DFT results

- wurtzite MgTe, Va$_{Mg}^{×}$, periodic cell with 36 atoms: PBE mean radial displacement of the defect's first coordination shell (positive outward) -0.060 Å, max. displacement of host atoms 0.130 Å
- CuMnAs(100) surface [P4/nmm], 5.3 Å thick: PBEsol (remark: not the ground state) surface energy 1.17 J/m2
- B20 MnSi: PBEsol atomic volume 11.2 Å^3/atom; vs observed: volume = 11.82 Å³/atom (diffraction)
- SnSTe [P3m1], sheet, 1 layer: r2SCAN+D3(BJ) (remark: doubtful: it includes the strain energy of another functional's geometry) formation enthalpy -0.19 eV atom⁻¹
- TiTa(010) surface [Cmmm], 13.7 Å thick: PBEsol surface energy 2.29 J/m2
- t-ZrO$_2$(100) surface, 9.1 Å thick: PBE surface energy 1.32 J/m2; vs observed: ZrO2 (tetragonal, P42/nmc): mean surface energy = 0.9 J/m² (nanostructure, surface enthalpy, nanocrystalline samples, area from XRD crystallite size, oxide melt solution calorimetry)
- 2H-LiNbS$_2$(11$\bar{2}$0) surface [P6$_3$/mmc], 8.4 Å thick: HSE06@PBE EA 3.66 eV
- Sc2GaAlN4 [P3m1], (11-20) surface, 5.0 Å film: PBEsol surface energy 1.68 J/m2
- PbI$_2$ [P6$_3$mc], nanosheet, 4-layer: PBE+D3(BJ) calculated electronic band gap 2.28 eV; vs observed: bulk PbI2 (4-layer polytype, P63mc): band gap = 2.54 eV (1.5 K)
- Fe$_3$Ga [P4/mmm], Al$_{Ga}$, doped at 1 in 8, biaxially strained by -0.75% in the (001) plane: MACE-MPA-0 (machine-learned potential) substitution energy -0.31 eV
- Mg2HgS2Se [P3m1], Bi substituting for Se, 1 in 4: RPBE (remark: doubtful: it includes the strain energy of another functional's geometry) substitution energy 2.00 eV
- MgCdSi2As4 [I-4]: PBEsol electron effective mass m* 0.12 m_e
- NiZnAl4 [I422], (100) surface, 9.1 Å film: PBEsol density of states within about 0.2 eV of the Fermi energy 0.420 states/eV per atom
- NaLi3Nb4O12 [R3]: rSCAN (remark: doubtful) reciprocal of the direction-averaged inverse hole effective mass 2.773 m_e
- InAlPAs [R3m], P$_{i}^{×}$, 28-atom supercell, -1.5% in-plane biaxial strain, (0001)-oriented in the ordered crystal's frame: vdW-DF-cx (remark: doubtful: the moment doesn't fit the electron count, so bands are partly filled on this k-mesh) total spin moment per cell 0.708 Bohr magnetons, maximum site-projected spin moment 0.213 Bohr magnetons
- VNb$_2$TaO$_8$ [Cmm2], Va$_{O}^{×}$ (site 2 of 4), periodic cell with 24 atoms: r2SCAN mean radial displacement of the defect's first coordination shell (positive outward) -0.089 Å, max. displacement of host atoms 0.160 Å
- TiVSi4 [Amm2], (010) surface, 6.9 Å film: PET-OMat-S (machine-learned potential) surface energy 1.83 J/m2
- BeCd2HgSe4 [Pmm2], P substituting for Se (next to 2 Be and 2 Cd), 1 in 16: PBEsol a 4.054 Å, unit cell dimension b 8.216 Å, lattice constant c 5.950 Å, mean dopant-site bond length (CN = 4) 2.338 Å, atomic volume change ΔΩ/Ω$_0$ -1.127 %
- Ga$_4$Al$_4$P$_5$As$_3$ [Cm], Sn$_{P}$ (site 2 of 5), 1 in every 10 substituted: LAK (remark: doubtful: it includes the strain energy of another functional's geometry) substitution energy 2.98 eV
- YSc$_5$N$_6$ [P2/m], Ga$_{Sc}$ (site 1 of 3), 1 in every 10 substituted: PET-MAD-S 1.6 (machine-learned potential) substitution energy 4.37 eV
- CoNi$_4$Al$_3$Si$_2$ [Amm2]: LDA (remark: doubtful: it includes the strain energy of another functional's geometry) ΔH$_{mix}$ relative to CoNi$_4$Al$_5$ (Cmmm) and CoNi$_4$Si$_5$ (Cmmm) -51.20 meV per atom
- Ni2InSb [Pmn21], (100) surface, 3.8 Å film: PBEsol electron work function 4.30 eV
- Ti$_2$Sn$_2$S$_5$Se$_3$ [Pm]: r2SCAN+D3(BJ) average bond length from Ti to its 6 closest atoms 2.500 Å
- ScZr$_3$Si$_4$ [Imm2]: LDA (remark: doubtful: it includes the strain energy of another functional's geometry) formation enthalpy -1.01 eV atom⁻¹
- SnO2 [P3121]: PBE isotropic shear modulus μ (Hill approximation) 6.74 GPa, VRH Young's modulus 17.68 GPa, elastic stiffness c11 20.05 GPa, elastic stiffness c12 11.39 GPa, elastic stiffness c13 10.25 GPa, elastic stiffness c33 43.03 GPa; vs observed: SnO2 (P42/mnm): shear modulus = 101.8 GPa (single crystal, average of measured elastic constants), Young's modulus = 236 GPa (298 K)
- wurtzite CuCl [P63mc], (10-10) surface, 13.3 Å film: PBE mean nearest-neighbor separation 2.285 Å, extent of the slab's atomic coordinates along the surface normal 11.26 Å, smallest interatomic separation 2.260 Å
- WGeSi, (110) surface slab, approx. thickness 14 Å, Pt instead of the outermost Ge: LDA electron work function 5.31 eV
- Bi$_2$TaSbO$_8$ [Cm]: SevenNet-0+D3(BJ) (machine-learned potential) atomic volume 13.7 Å^3/atom
- Sn$_2$Ge$_3$Si$_3$ [Pm], Ge$_{Si}^{×}$ (next to 1 Ge and 3 Sn), 32-atom cell, μ$_i$ = μ$_i$(pure element): MACE-MPA-0 (machine-learned potential) energy of formation -0.15 eV
- CdZnP$_2$S$_6$ [C2], nanosheet, 1 layer thick: HSE06 valence band maximum below the vacuum level 6.83 eV
- 24H-CdI2 [P3m1], sheet, 1 layer: PBE+D3(BJ) reciprocal of the direction-averaged inverse hole effective mass 0.747 m_e
- MoCSi [I4mm], Al$_{C}$, 1 in every 9 substituted: r2SCAN a 2.983 Å, lattice constant c 8.679 Å, mean dopant-site bond length (CN = 4) 2.563 Å, atomic volume change ΔΩ/Ω$_0$ 2.553 %